Calculated properties

We ran r2SCAN on W2NaCs3O8 in P-4 and found that its V/N is 25.7 Å3/atom.

When Ba7Ag4Ge6 in Cmmm is calculated with PBE, the V/N is 31.5 Å3/atom.

When AuIr3Ti2 in P4/nmm is calculated with r2SCAN, the V/N is 15.3 Å3/atom.

We ran r2SCAN on PdPb2Cl6 in C2/m and found that its V/N is 27.7 Å3/atom.

We ran PBEsol on ZnCuAgBr4 in Pc and found that its V/N is 26.7 Å3/atom.

We ran r2SCAN on Hf2Ir in I4/mcm and found that its V/N is 19.8 Å3/atom.

When CsBS2 in P-6m2 is calculated with r2SCAN, the V/N is 33.9 Å3/atom.

When Li2CdSe2 in P-4m2 is calculated with r2SCAN+rVV10, the V/N is 21.9 Å3/atom.

When Th2N2S in P-3m1 is calculated with r2SCAN, the V/N is 19.4 Å3/atom.

When PbMo2Ta7 in P4/nmm is calculated with r2SCAN+rVV10, the V/N is 18.5 Å3/atom.

We ran HSE06+D3 on Y2CaSe4 in R-3m and found that its V/N is 26.3 Å3/atom.

When B19 CdAu in Pmma is calculated with r2SCAN, the V/N is 18.8 Å3/atom. As measured, it has a volume of 18.27 Å³/atom (diffraction).